monoclinic In3Sb3Se4Te5 (#8) by PET-OMat-S+D3(BJ) (machine-learned potential) -> heat of formation -0.27 eV/atom
tetragonal Al2BiLaO6 (#121) by SevenNet-0+D3(BJ) (machine-learned potential) -> heat of formation -2.83 eV/atom
monoclinic Ge2SSe3 (#5), uniaxial strain ∥ [001]: -1.6% by PET-MAD-S 1.6 (machine-learned potential) -> lowest zone-centre optic mode frequency (negative when imaginary) 60.07 1/cm
tetragonal silicon(IV) oxide (#141), under biaxial strain of +1.5% in the (100) plane by SevenNet-0 (machine-learned potential) -> volume per atom 8.9 Å³ per atom; vs experiment: unstrained SiO2 (P3221): volume 12.56 Å³/atom (diffraction)